Computed values

Crystal & Space group & System & Functional & Remark & Result & experimental value \\
\hline
Au4 Cs1 I2 Rb5 & C2, No. 5 & - & GGA-PBEsol & - & static dielectric constant κ 6.4 & - \\
1T-HfSe2 & P-3m1 & at 1 GPa & HSE06+D3(BJ) & - & calculated lowest direct band-gap energy E$_{dir}$ 1.966 eV & HfSe2 (1T, P-3m1) at ambient pressure: smallest direct gap = 2.02 eV (reflectivity) \\
As1 Rh1 S1 & Pmn2$_1$, No. 31 & - & HSE & - & calculated electronic band gap 0.83 eV & As1 Rh1 S1 (phase not stated): band gap = 1.2 eV \\
As2 Ga1 In1 & P3m1, No. 156 & - & SCAN & - & ΔE$_f$ -0.31 eV per atom & - \\
Sn3Pb2Si3 & P3m1 & -0.5% biaxial strain in the (10-10) plane & PET-MAD-S 1.6+D3(BJ) (machine-learned potential) & - & lowest optical phonon frequency at Γ (imaginary shown as negative) 31.30 cm⁻¹ & - \\
Ga3 Ge1 Ni4 & P4/mmm, No. 123 & - & GGA-PBEsol & without LO-TO splitting & top zone-centre optical mode 219 cm⁻¹ & - \\
As1 Ba1 Ru1 & P4/nmm, No. 129 & biaxially strained by +2% in the (001) plane, cell otherwise fixed & SCAN & - & calculated electronic band gap 0.00 eV & - \\
Mo1 O3 Y1 & Pnma, No. 62 & [001] axis strained uniaxially by -1.2% & PBEsol+DMFT & not the ground state & calculated electronic band gap 1.38 eV & - \\
Al1 Ge1 P1 & P3m1, No. 156 & - & SCAN+rVV10 & - & cell volume per atom 21.1 Å^3/atom & - \\
La2 Pd1 Si3 & Pmm2, No. 25 & +2% equibiaxial strain in (001) & TASK & - & electronic DOS in a window of about ±0.2 eV centered on the Fermi energy 0.306 states/eV per atom & - \\
Co2 Ni1 W1 & P4/mmm, No. 123 & - & HSE & - & ΔE$_f$ 0.46 eV per atom & - \\
Ag1 As1 Cl6 Fr2 & Fm$\bar{3}$m, No. 225 & biaxially strained by +2.4% in the (001) plane, cell otherwise fixed & PET-MAD-S 1.6+D3(BJ) (machine-learned potential) & - & strain energy 7.567 meV/atom; ⟨σ$_∥$⟩ (tension positive) 1.685 GPa & - \\
As1 Ca1 Mn1 & P4/nmm, No. 129 & - & BEEF-vdW & - & calculated electronic band gap 0.00 eV & - \\
Sn1 Ti2 Zn1 & P4/mmm, No. 123 & - & HSE & - & ΔE$_f$ -0.17 eV per atom & - \\
C3 Nb1 Si2 & P3m1, No. 156 & - & r²SCAN & - & ΔE$_f$ -0.07 eV per atom & - \\
Ca1 S1 Se1 Y1 & R3m, No. 160 & sheared by +2.4% between the [0001] and [1$\bar{1}$00] axes & HSE & - & electronic DOS in a window of about ±0.2 eV centered on the Fermi energy 0.306 states/eV per atom; average band velocity magnitude at E$_F$ 6.902 10⁵ m/s; strain energy 2.518 meV/atom; stress in shear 1.471 GPa & - \\